At the HSE level, I2Pt2Se [I-4m2] shows a calculated band gap of 1.05 eV.
At the HSE level, MnN2Na [I-42d] shows a calculated band gap of 0.00 eV.
When Cs2SnGeBr6 (alloy, Pm-3m) is measured, the band gap is 1.9 eV (diffuse reflectance). According to HSE, Cs2SnGeBr6 [Fm-3m] has a calculated band gap of 0.78 eV.
At the HSE level, BiCs2F6Tl [Fm-3m] shows a calculated band gap of 3.90 eV.
According to HSE, CsPbF3 [R3c] has a calculated band gap of 4.77 eV.
In experiments on BaSnS2 (P21/c), the band gap is 2.4 eV (monoclinic). At the r²SCAN level, BaSnS2 [P21/c] shows a calculated band gap of 2.19 eV.
When CrSb2 (Pnnm) is measured, the band gap is 0.14 eV (marcasite/loellingite type, 200 to 260 K, thermal gap, from slope Eg/2kT, resistivity vs temperature). According to r²SCAN+rVV10, marcasite CrSb2 has a calculated band gap of 0.00 eV.
At the QSGW level, MgIn2Se4 [I-42m] shows a calculated band gap of 2.93 eV.
According to GGA-PBE, CaIr2B2 [Fddd] has a calculated band gap of 0.00 eV.
According to r²SCAN, Ba4Bi3O12Pb [P2/m] has a calculated band gap of 0.00 eV.
At the HSE level, BaCdO8S2 [R-3m] shows a calculated band gap of 5.37 eV.
According to r²SCAN, Sr2MnRhO6 [P21/c] has a calculated band gap of 0.00 eV.
At the r²SCAN+rVV10 level, CsLuO3Zn [Cmcm] shows a calculated band gap of 3.35 eV.
According to HSE, Ag4KO4V [F-43m] has a calculated band gap of 3.37 eV.
At the r²SCAN level, Pt2Sb [I4/mmm] shows a calculated band gap of 0.00 eV.
As measured, CdS4Sc2 (Fd-3m) has a band gap of 2.3 eV (spinel). At the HSEsol level, spinel CdS4Sc2 shows a calculated band gap of 1.83 eV.